GaAlN2 (I-42d), +1.6% biaxial strain in the (100) plane
functional: PBEsol on HSE06 bands with spin–orbit coupling
spherically averaged electron mobility μ_n (300 K): 1030 cm2/V·s
electron mobility μ_n (avg. in strained plane, T = 300 K): 1021 cm2/V·s
electron mobility μ_e normal to the strain plane at 300 K: 1048 cm2/V·s
measured: Al0.5Ga0.5N (alloy, P63mc): electron mobility 33.6 cm²/(V s) (film, doped, 1.4e+18 carriers per cm³, 295 K, Hall mobility, van der Pauw Hall effect)

RbIrSe2 (#160)
functional: PBEsol on HSE06 bands with spin–orbit coupling
spherically averaged electron mobility μ_n (300 K): 177.0 cm2/V·s
basal-plane electron mobility at 300 K: 221.6 cm2/V·s
c-axis electron mobility at 300 K: 87.82 cm2/V·s
μ_p at 300 K (isotropic average): 20.41 cm2/V·s
hole drift mobility μ_p (⊥ c, T = 300 K): 26.18 cm2/V·s
mobility of holes in the c direction at 300 K: 8.879 cm2/V·s

SrCaTi2N4 (#99)
functional: PBEsol on HSE06 bands with spin–orbit coupling
spherically averaged electron mobility μ_n (300 K): 132.6 cm2/V·s
basal-plane electron mobility at 300 K: 198.9 cm2/V·s
c-axis electron mobility at 300 K: 0.038 cm2/V·s
μ_p at 300 K (isotropic average): 85.50 cm2/V·s
hole drift mobility μ_p (⊥ c, T = 300 K): 113.0 cm2/V·s
mobility of holes in the c direction at 300 K: 30.48 cm2/V·s

Si2CGe (#122), (001)-plane biaxial strain: -1.5%
functional: PBEsol on HSE06 bands with spin–orbit coupling
spherically averaged electron mobility μ_n (300 K): 1899 cm2/V·s
electron mobility μ_n (avg. in strained plane, T = 300 K): 2559 cm2/V·s
electron mobility μ_e normal to the strain plane at 300 K: 580.3 cm2/V·s
μ_p at 300 K (isotropic average): 66.70 cm2/V·s
⟨μ_h⟩ in the strained plane (300 K): 60.89 cm2/V·s
component of the hole mobility tensor normal to the strained plane at 300 K: 78.32 cm2/V·s

CdZn3O4 (P-4m2)
functional: PBEsol on HSE06 bands with spin–orbit coupling
spherically averaged electron mobility μ_n (300 K): 296.2 cm2/V·s
basal-plane electron mobility at 300 K: 296.5 cm2/V·s
c-axis electron mobility at 300 K: 295.6 cm2/V·s

LiScPtSi (#216)
functional: PBEsol on HSE06 bands with spin–orbit coupling
spherically averaged electron mobility μ_n (300 K): 33.94 cm2/V·s
electron mobility μ_n (avg. in strained plane, T = 300 K): 33.94 cm2/V·s
electron mobility μ_e normal to the strain plane at 300 K: 33.94 cm2/V·s

MgScNO (#123), +1.2% uniaxial deformation along [001]
functional: PBEsol on HSE06 bands with spin–orbit coupling
remark: doubtful
spherically averaged electron mobility μ_n (300 K): 490.4 cm2/V·s
electron mobility along the stress direction at 300 K: 42.20 cm2/V·s
electron mobility μ_e at 300 K averaged over directions normal to the stress axis: 714.5 cm2/V·s
μ_p at 300 K (isotropic average): 311.9 cm2/V·s
μ_p (∥ stress, 300 K): 35.06 cm2/V·s

AlBN2 (#160), at a pressure of 1.5 GPa
functional: PBEsol on HSE06 bands with spin–orbit coupling
spherically averaged electron mobility μ_n (300 K): 270.9 cm2/V·s
basal-plane electron mobility at 300 K: 225.7 cm2/V·s
c-axis electron mobility at 300 K: 361.4 cm2/V·s
μ_p at 300 K (isotropic average): 40.81 cm2/V·s
hole drift mobility μ_p (⊥ c, T = 300 K): 55.30 cm2/V·s
mobility of holes in the c direction at 300 K: 11.84 cm2/V·s

hexagonal Li3Sb (P63/mmc)
functional: PBEsol on HSE06 bands with spin–orbit coupling
spherically averaged electron mobility μ_n (300 K): 231.2 cm2/V·s
basal-plane electron mobility at 300 K: 228.3 cm2/V·s
c-axis electron mobility at 300 K: 237.1 cm2/V·s
μ_p at 300 K (isotropic average): 141.0 cm2/V·s
hole drift mobility μ_p (⊥ c, T = 300 K): 184.9 cm2/V·s
mobility of holes in the c direction at 300 K: 53.11 cm2/V·s

BaCd2O3 (#164)
functional: PBEsol on HSE06 bands with spin–orbit coupling
spherically averaged electron mobility μ_n (300 K): 204.4 cm2/V·s
basal-plane electron mobility at 300 K: 219.8 cm2/V·s
c-axis electron mobility at 300 K: 173.4 cm2/V·s

BeZnO2 (#122), (100)-plane biaxial strain: +1%
functional: PBEsol on HSE06 bands with spin–orbit coupling
spherically averaged electron mobility μ_n (300 K): 183.2 cm2/V·s
electron mobility μ_n (avg. in strained plane, T = 300 K): 178.1 cm2/V·s
electron mobility μ_e normal to the strain plane at 300 K: 193.2 cm2/V·s

KAlPH (#186)
functional: PBEsol on HSE06 bands with spin–orbit coupling
spherically averaged electron mobility μ_n (300 K): 89.03 cm2/V·s
basal-plane electron mobility at 300 K: 115.8 cm2/V·s
c-axis electron mobility at 300 K: 35.46 cm2/V·s
μ_p at 300 K (isotropic average): 17.88 cm2/V·s
hole drift mobility μ_p (⊥ c, T = 300 K): 26.55 cm2/V·s
mobility of holes in the c direction at 300 K: 0.522 cm2/V·s

Mg2ZnO3 (I4/mmm), -1.6% uniaxial strain along [001]
functional: PBEsol on HSE06 bands with spin–orbit coupling
spherically averaged electron mobility μ_n (300 K): 261.1 cm2/V·s
electron mobility along the stress direction at 300 K: 254.8 cm2/V·s
electron mobility μ_e at 300 K averaged over directions normal to the stress axis: 264.2 cm2/V·s

rutile GeO2 (P42/mnm), -1% uniaxial strain along [001]
functional: PBEsol on HSE06 bands with spin–orbit coupling
spherically averaged electron mobility μ_n (300 K): 399.2 cm2/V·s
electron mobility along the stress direction at 300 K: 495.3 cm2/V·s
electron mobility μ_e at 300 K averaged over directions normal to the stress axis: 351.1 cm2/V·s

half-Heusler YPdSb, (001)-plane biaxial strain: -2.4%
functional: PBEsol on HSE06 bands with spin–orbit coupling
spherically averaged electron mobility μ_n (300 K): 138.8 cm2/V·s
electron mobility μ_n (avg. in strained plane, T = 300 K): 116.2 cm2/V·s
electron mobility μ_e normal to the strain plane at 300 K: 184.0 cm2/V·s
μ_p at 300 K (isotropic average): 1867 cm2/V·s
⟨μ_h⟩ in the strained plane (300 K): 1831 cm2/V·s
component of the hole mobility tensor normal to the strained plane at 300 K: 1940 cm2/V·s

LiCdSb (P63mc)
functional: PBEsol on HSE06 bands with spin–orbit coupling
spherically averaged electron mobility μ_n (300 K): 3559 cm2/V·s
basal-plane electron mobility at 300 K: 2928 cm2/V·s
c-axis electron mobility at 300 K: 4823 cm2/V·s
μ_p at 300 K (isotropic average): 517.0 cm2/V·s
hole drift mobility μ_p (⊥ c, T = 300 K): 241.3 cm2/V·s
mobility of holes in the c direction at 300 K: 1068 cm2/V·s

Ga3AlN4 (#38), -1.5% uniaxial deformation along [001]
functional: PBEsol on HSE06 bands with spin–orbit coupling
spherically averaged electron mobility μ_n (300 K): 1613 cm2/V·s
electron mobility along the stress direction at 300 K: 1584 cm2/V·s
electron mobility μ_e at 300 K averaged over directions normal to the stress axis: 1628 cm2/V·s
μ_p at 300 K (isotropic average): 74.79 cm2/V·s
μ_p (∥ stress, 300 K): 81.55 cm2/V·s
300 K mobility of holes averaged over directions perpendicular to the stress: 71.42 cm2/V·s
measured: Al0.25Ga0.75N (alloy, amorphous): electron mobility 63.1 cm²/(V s) (film, 4.6e+10 carriers per cm³, Hall mobility, undoped, pulsed laser deposited)

SrZrO2S (#99)
functional: PBEsol on HSE06 bands with spin–orbit coupling
spherically averaged electron mobility μ_n (300 K): 43.17 cm2/V·s
basal-plane electron mobility at 300 K: 17.92 cm2/V·s
c-axis electron mobility at 300 K: 93.66 cm2/V·s

GaAl2N3 (#119), -4.5% uniaxial deformation along [001]
functional: PBEsol on HSE06 bands with spin–orbit coupling
spherically averaged electron mobility μ_n (300 K): 633.1 cm2/V·s
electron mobility along the stress direction at 300 K: 517.9 cm2/V·s
electron mobility μ_e at 300 K averaged over directions normal to the stress axis: 690.8 cm2/V·s
μ_p at 300 K (isotropic average): 50.66 cm2/V·s
μ_p (∥ stress, 300 K): 64.19 cm2/V·s
300 K mobility of holes averaged over directions perpendicular to the stress: 43.89 cm2/V·s

BaZrN2 (#129)
functional: PBEsol on HSE06 bands with spin–orbit coupling
spherically averaged electron mobility μ_n (300 K): 82.16 cm2/V·s
basal-plane electron mobility at 300 K: 123.2 cm2/V·s
c-axis electron mobility at 300 K: 0.111 cm2/V·s
μ_p at 300 K (isotropic average): 45.90 cm2/V·s
hole drift mobility μ_p (⊥ c, T = 300 K): 62.31 cm2/V·s
mobility of holes in the c direction at 300 K: 13.09 cm2/V·s

NbTe2H (#160)
functional: PBEsol on HSE06 bands with spin–orbit coupling
spherically averaged electron mobility μ_n (300 K): 366.9 cm2/V·s
basal-plane electron mobility at 300 K: 339.7 cm2/V·s
c-axis electron mobility at 300 K: 421.1 cm2/V·s
hole drift mobility μ_p (⊥ c, T = 300 K): 61.20 cm2/V·s

hexagonal zinc sulphide, (10-10)-plane biaxial strain: +1%
functional: PBEsol on HSE06 bands with spin–orbit coupling
spherically averaged electron mobility μ_n (300 K): 419.6 cm2/V·s
electron mobility μ_n (avg. in strained plane, T = 300 K): 428.8 cm2/V·s
electron mobility μ_e normal to the strain plane at 300 K: 401.4 cm2/V·s
μ_p at 300 K (isotropic average): 47.54 cm2/V·s
⟨μ_h⟩ in the strained plane (300 K): 29.35 cm2/V·s
component of the hole mobility tensor normal to the strained plane at 300 K: 83.93 cm2/V·s
measured: unstrained ZnS (F-43m): electron mobility 110 cm²/(V s) (295 K); unstrained ZnS (phase not stated): hole mobility 10 cm²/(V s) (single crystal, 300 K)

AlGeP (#156)
functional: PBEsol on HSE06 bands with spin–orbit coupling
spherically averaged electron mobility μ_n (300 K): 326.3 cm2/V·s
basal-plane electron mobility at 300 K: 299.9 cm2/V·s
c-axis electron mobility at 300 K: 379.1 cm2/V·s
μ_p at 300 K (isotropic average): 499.8 cm2/V·s
hole drift mobility μ_p (⊥ c, T = 300 K): 736.1 cm2/V·s
mobility of holes in the c direction at 300 K: 27.06 cm2/V·s

CsScTe2 (#166)
functional: PBEsol on HSE06 bands with spin–orbit coupling
spherically averaged electron mobility μ_n (300 K): 37.41 cm2/V·s
basal-plane electron mobility at 300 K: 41.23 cm2/V·s
c-axis electron mobility at 300 K: 29.77 cm2/V·s
μ_p at 300 K (isotropic average): 74.19 cm2/V·s
hole drift mobility μ_p (⊥ c, T = 300 K): 103.1 cm2/V·s
mobility of holes in the c direction at 300 K: 16.34 cm2/V·s